Simulation summary

Calculations on orthorhombic Sn2AuSb2 (space group Aea2) with SevenNet-l3i5 (machine-learned potential) yield a mean atomic volume of 26.5 Å^3/atom.
With DFT (LDA), we obtain for monoclinic AsSbS3 (space group C2/m) a mean atomic volume of 21.3 Å^3/atom.
With PET-OMat-S (machine-learned potential), we obtain for TiO2(B) (space group C2/m) a mean atomic volume of 12.2 Å^3/atom. Experiment gives TiO2 (P42/mnm) a volume of 10.41 Å³/atom (diffraction).
With DFT-PBEsol, we obtain for orthorhombic TiHfGe2Si2 (space group F222) a mean atomic volume of 15.7 Å^3/atom.
Calculations on Pb3Sn2S2Te3 (space group C2) with DFT-PBEsol yield a mean atomic volume of 29.5 Å^3/atom.
Calculations on Li5Mg (space group P-62m) with MEAM (force field) yield a mean atomic volume of 20.4 Å^3/atom.
With DFT-PBE, we obtain for monoclinic Zr2GeSi3N8 (space group Pm) a mean atomic volume of 13.0 Å^3/atom.
With PET-OMat-S (machine-learned potential), we obtain for RhCuAl2 (space group P4/mmm) a mean atomic volume of 13.4 Å^3/atom.
Calculations on orthorhombic ordered Si0.5Sn0.25Ge0.25 (space group Pmm2) with DFT-r2SCAN yield a mean atomic volume of 24.1 Å^3/atom.
With DFT-PBE, we obtain for rhombohedral Ta2Ba3O8 (space group R-3m) a mean atomic volume of 18.1 Å^3/atom.
Calculations on trigonal ordered Ge0.5Si0.5O2 (space group P321) with SevenNet-l3i5 (machine-learned potential) yield a mean atomic volume of 17.2 Å^3/atom.
With MACE-MPA-0+D3(BJ) (machine-learned potential), we obtain for Pb3Zr2TiO9 (space group P3m1) a mean atomic volume of 14.2 Å^3/atom.
Calculations on orthorhombic TiHf3Si2Ge2 (space group Fmmm) with DFT-PBE yield a mean atomic volume of 17.7 Å^3/atom.
Calculations on In2Al5AsP6 (space group Cm) with DFT-r2SCAN yield a mean atomic volume of 22.2 Å^3/atom.
With BLYP, we obtain for TaTiO4 (space group Cmmm) a mean atomic volume of 11.7 Å^3/atom.
Calculations on ZrMo2N3 (space group Cmc21) with MACE-MPA-0 (machine-learned potential) yield a mean atomic volume of 11.0 Å^3/atom.
With MACE-MPA-0 (machine-learned potential), we obtain for tetragonal ordered Sn0.5Ge0.5 (space group I-4m2) a mean atomic volume of 23.7 Å^3/atom.
With DFT-PBEsol, we obtain for monoclinic AgAuPt2 (space group C2/m) a mean atomic volume of 15.8 Å^3/atom.
Calculations on D022 Al3Ti with MEAM (force field) (remark: doubtful: it relaxed to a cell whose proportions differ from the given one's by over 8%) yield a mean atomic volume of 16.4 Å^3/atom.
With PBEsol+D3, we obtain for rhombohedral KSbO3 (space group R-3) a mean atomic volume of 15.6 Å^3/atom. Experimentally, it has a volume of 15.11 Å³/atom (diffraction).
Calculations on tetragonal ordered In0.5Al0.5Sb (space group P-4m2) with DFT-PBE yield a mean atomic volume of 32.8 Å^3/atom.
Calculations on chalcopyrite AlCuTe2 with PET-OMAD-S (machine-learned potential) yield a mean atomic volume of 27.0 Å^3/atom.
With DFT-PBE, we obtain for rhombohedral HfSnGe2 (space group R3m) a mean atomic volume of 29.5 Å^3/atom.
Calculations on trigonal SrBa2Si6 (space group P-3m1) with PET-OMat-S (machine-learned potential) yield a mean atomic volume of 25.0 Å^3/atom.